Ta$_3$WMo$_2$ intermetallic, (100) thin film, ~9 Å thick, indexed on the ordered crystal's axes, outermost Mo replaced by Ru
functional: PBEsol
calculated band gap: 0.00 eV

tetragonal barium magnesium lead germanide (Ba$_4$Mg$_4$Pb$_3$Ge) in I4mm, No. 107
functional: mTASK
calculated band gap: 0.00 eV

orthorhombic strontium metaniobate (SrNb$_2$O$_6$) in Pbam, No. 55
functional: HSE12s
calculated band gap: 4.34 eV
experiment: SrNb2O6 (P21/c): band gap 4.18 eV (powder, UV-vis diffuse reflectance absorption edge)

monoclinic Br4 I2 Rb2 Ti1 in C2/m, No. 12, (110) facet, 12.4 Å thick film
functional: SCAN+rVV10
calculated band gap: 1.56 eV

monoclinic Br4 Cl2 Te1 Tl2 in C2/m, No. 12, (001) facet, 12.1 Å thick film
functional: HSE06
calculated band gap: 2.88 eV

magnesium hafnium arsenide (MgHfAs$_2$), (11$\bar{2}$0) thin film, ~8 Å thick, indexed on the ordered crystal's axes, outermost As replaced by Sb
functional: TASK
calculated band gap: 0.00 eV

BaIn in Cmcm, (010) surface, 6.2 Å film
functional: r2SCAN
calculated band gap: 0.00 eV

rhombohedral Hf2 P1 Se1 in R3m, No. 160, (11$\bar{2}$0) facet, 3.6 Å thick film
functional: r²SCAN+rVV10
calculated band gap: 0.00 eV

monoclinic As2 Ba1 P1 in C2/m, No. 12
functional: HSE06
calculated band gap: 0.96 eV

orthorhombic strontium tin sulfide (SrSnS$_2$) in Pmn2$_1$, No. 31, (100) facet, 10.4 Å thick film
functional: HSE06
calculated band gap: 1.02 eV

monoclinic ordered InP$_{0.5}$As$_{0.5}$ in Cm, No. 8
functional: HSE12
calculated band gap: 1.09 eV

TlCl in Fm-3m, (110) surface, 11.2 Å film
functional: HSE06
calculated band gap: 3.01 eV
experiment: bulk TlCl (Pm-3m): band gap 3.2 eV (single crystal, luminescence excitation spectra)

orthorhombic calcium magnesium iron oxide (CaMgFe$_6$O$_{10}$) in Amm2, No. 38
functional: HLE17
calculated band gap: 0.00 eV

monoclinic ordered Sr$_{0.5}$Ca$_{0.5}$I$_2$ in P2/m, No. 10
functional: rev-vdW-DF2
calculated band gap: 3.57 eV

WMo2S3Te3 in Cm, sheet, 1 layer
functional: rVV10
calculated band gap: 1.01 eV

monoclinic Al1 As3 Ga1 In4 N3 in Cm, No. 8
functional: HSE06
calculated band gap: 0.00 eV